Computed values

LaAu$_2$Ge$_2$ (space group I4/mmm) / optB86b-vdW / volume per atom: 20.9 Å³/atom
TeCl$_4$ (space group C2/c) / PET-OMATPES (a learned potential that was trained on r²SCAN), at its own relaxed structure and not DFT's / volume per atom: 31.7 Å³/atom; vs experiment: volume = 30.23 Å³/atom (diffraction)
HfAu3 (space group Pmmn) / PET-OMATPES (a learned potential that was trained on r²SCAN), at its own relaxed structure and not DFT's / volume per atom: 17.9 Å³/atom
omega-WB$_2$ / optB86b-vdW / volume per atom: 9.2 Å³/atom; vs experiment: volume = 8.91 Å³/atom (diffraction)
tetragonal LaOCl / r²SCAN+rVV10 / volume per atom: 19.3 Å³/atom; vs experiment: volume = 19.46 Å³/atom (diffraction)
A15 Nb$_3$Al (space group Pm$\bar{3}$n) / SCAN / volume per atom: 17.3 Å³/atom
LaOBr (space group P4/nmm) / r2SCAN meta-GGA / volume per atom: 21.8 Å³/atom; vs experiment: volume = 21.07 Å³/atom (diffraction)
Sr(OH)$_2$ (space group Pnma) / optB86b-vdW / volume per atom: 11.6 Å³/atom